Computed values

With PBEsol, we obtain for GeSb2Se2Te2 (space group R-3m) a computed band gap E_g of 0.00 eV. Calculations on a (110)-oriented surface of Ti3Co2NiSi3 (titanium cobalt nickel silicide) (space group Amm2) (5.2-Å-thick slab) with PBE yield a DOS within ~0.2 eV of E_F of 0.947 states/eV per atom. Calculations on a N-for-C substitution (site 3 of 5) in Ti2Si3C5 (space group R3m) (6.67% N-doped) with PBEsol (remark: doubtful: the moment doesn't fit the electron count, so bands are partly filled on this k-mesh) yield a total spin moment m_s of the cell of 0.778 μB and a largest atomic spin magnetic moment of 0.106 μB. With PBE, we obtain for an Ag-for-Au substitution in cubic Laves phase Au2Na (1/16 substitution) a DOS within ~0.4 eV of E_F of 0.259 states/eV per atom. Calculations on Mg4SnSiO8 (space group F-43m) with PBE+D3(BJ) (remark: doubtful) yield a hole effective mass (harmonic mean over directions) of 3.402 mₑ. Calculations on the (10-10) surface of wurtzite InP (space group P63mc) (10.8 Å film) with HSE06@PBE yield an ionization energy of 5.53 eV. As measured, InP (F-43m) has an ionisation energy of 5.7 eV (sum of gap and electron affinity). Calculations on P substituting for O (3-fold site) in SrCuO2 (space group Cmcm) (25% P) with PBE yield a DOS within ~0.4 eV of E_F of 0.276 states/eV per atom. With r2SCAN+D3(BJ)-ATM, we obtain for a neutral vacancy on the In sublattice (4-fold site) in In3Te4 (indium telluride) (space group Fd-3m) (supercell size: 28 atoms, chemical potential limit: In-rich) (remark: doubtful: it includes the strain energy of another functional's geometry) a defect formation energy of 0.06 eV. Calculations on a (001)-oriented surface of MgGeO2 (space group Pnma) (15.1-Å-thick slab) with r2SCAN yield an EA of 3.62 eV. With r2SCAN, we obtain for a (010)-oriented surface of Sc3In2N5 (scandium indium nitride) (space group Immm) (9.1-Å-thick slab) an EA of 2.41 eV. With PBE+D3(BJ), we obtain for I substituting for Se (site 4 of 4) in HfZrSe4 (space group P-3m1) (1 in 24) an energy of substitution of 0.02 eV. With r2SCAN, we obtain for Ta2NbN3 (tantalum niobium nitride) (space group Imm2) a DOS within ~0.4 eV of E_F of 0.103 states/eV per atom. Calculations on a (001)-oriented surface of rock-salt BaSe (space group Fm-3m) (10.0-Å-thick slab) with PBE+D3 yield a computed band gap E_g of 2.01 eV. Measurements on bulk BaSe (Fm-3m) find a band gap of 3.58 eV. With HSE06, we obtain for an Al-for-Zn substitution in schafarzikite-type ZnSb2O4 (1/4 substitution) a computed largest energy gap near the Fermi level of 2.855 eV and a computed electronic gap between occupied and empty levels of 0.000 eV. Calculations on intermetallic RuRh2Co2 (space group I4/mmm) with PBEsol yield a magnetic moment of 0.76 μ_B/atom. With PBEsol, we obtain for a (110)-oriented surface of KInS2 (potassium indium sulfide) (space group I-42d) (7.6-Å-thick slab) an ionization energy of 5.04 eV. Calculations on a freestanding sheet of HgPbSeTe (space group P6_3mc) (1-layer) with LAK (remark: doubtful) yield an ionization energy of 5.95 eV. With r2SCAN, we obtain for a neutral vacancy on the W sublattice (site 1 of 7) in TaW7N8 (tantalum tungsten nitride) (space group Pm) (cell size N_atoms = 32) an average nearest-neighbor outward relaxation at the defect site of 0.068 Å and a maximum change in position of a host atom of 0.149 Å. With r2SCAN, we obtain for Ag2Sb2Te3Se (space group I4/mmm) a DOS within ~0.4 eV of E_F of 0.381 states/eV per atom. With PBEsol, we obtain for a Bi-for-Te substitution in rock-salt PbTe (1/16 substitution) an a-axis lattice constant of 6.436 Å, a mean dopant-site bond length (CN = 6) of 3.198 Å and a ΔV/V (per-atom volumes) of -0.408 %. Calculations on a (001)-oriented surface of Ni3Sb4 (nickel antimonide) (space group C2/m) (15.7-Å-thick slab) with PBEsol yield an average nearest-neighbor distance ⟨d_NN⟩ of 2.541 Å, a film thickness measured between the outermost atomic centers of 13.69 Å and a shortest interatomic distance of 2.415 Å. Calculations on a (10-10)-oriented surface of dhcp Ag (9.9-Å-thick slab) with PBE yield a DOS within ~0.2 eV of E_F of 0.285 states/eV per atom. With PBE+U, we obtain for LiMgFe4O8 (space group F-43m) (remark: not the ground state) a DOS within ~0.4 eV of E_F of 0.273 states/eV per atom, a spin polarisation near the Fermi level of 99.99 % and a largest atomic spin magnetic moment of 4.069 μB. With PET-MAD-S 1.6 (machine-learned potential), we obtain for In3PAsSb (space group Cm) a Debye characteristic temperature from elastic data of 228.4 K.